{"formula": "NaH2I", "sg": "P2_1/m", "case": "2D sheet, 3-layer", "xc": "HSE06+D3", "remark": "doubtful: the cell may not be fully relaxed", "theoretical minimum direct energy gap [eV]": 5.472}
{"formula": "tetragonal CsAuBr3 perovskite", "measured": "band gap = 1.6 eV (optical measurement)", "xc": "HSE06@PBE", "theoretical minimum direct energy gap [eV]": 1.077}
{"formula": "Sn2ZnO3", "sg": "Pmn2_1", "case": "2D sheet, 1 ML", "xc": "DFT-LDA", "theoretical minimum direct energy gap [eV]": 2.103}
{"formula": "AuSbS2", "sg": "P-1", "case": "(010) surface, 11.6 Å film", "xc": "HSE12", "theoretical minimum direct energy gap [eV]": 1.828}
{"formula": "ordered Mg0.5Cd0.5S0.5Se0.5(010) surface", "sg": "Pmc2_1", "case": "7.2 Å thick film", "xc": "HSE06 hybrid DFT", "theoretical minimum direct energy gap [eV]": 2.945}
{"formula": "InGa4N2As3(11-20) surface", "sg": "R3m", "case": "3.7 Å thick film", "xc": "HSE06 hybrid DFT", "theoretical minimum direct energy gap [eV]": 2.623}
{"formula": "Na2ThF6", "sg": "P321", "xc": "r²SCAN+SOC", "theoretical minimum direct energy gap [eV]": 7.279}
{"formula": "MgSn4Te5(11-20) surface", "sg": "R-3m", "case": "6.6 Å thick film", "xc": "HSE03", "theoretical minimum direct energy gap [eV]": 0.225}